DFT results

cubic boron phosphate (F-43m) | r²SCAN (remark: without LO-TO splitting) | top zone-centre optical mode 1314 cm-1
orthorhombic Pd2 W1 (Immm) | GGA-PBEsol | volume 14.6 A^3/atom
orthorhombic Al3 Hg1 Sc6 Zn2 (Cmmm) | r²SCAN | formation energy -0.47 eV/atom
orthorhombic Ir1 Mo1 Nb1 Ru1 (Pmmm), on the lattice of NbRuIrCo | r²SCAN | electron-phonon interaction constant lambda 0.823 | electron mean free path (EMFP) at 300 K 4.936 nm
Ta3AlC2 MAX phase, +0.5% uniaxial strain along [0001] | r²SCAN | lowest ω_opt(Γ) (< 0 if imaginary) 49.52 cm-1
orthorhombic Ga2 Ru1 (Fddd), at 1.5 GPa | GGA-PBEsol (remark: doubtful: the gap is so narrow that the bands may be crossed or inverted) | calculated VBM–CBM gap 0.12 eV [experiment: Ga2 Ru1 (Fddd) at ambient pressure: band gap 0.42 eV (thermal gap)]
h-BN-type zinc oxide (P6_3/mmc) | HSE12s | volume 11.3 A^3/atom [experiment: ZnO (P63mc): volume 11.80 Å³/atom (diffraction)]
rhombohedral H2 K1 Na1 (R3m) | MS2 | volume 17.9 A^3/atom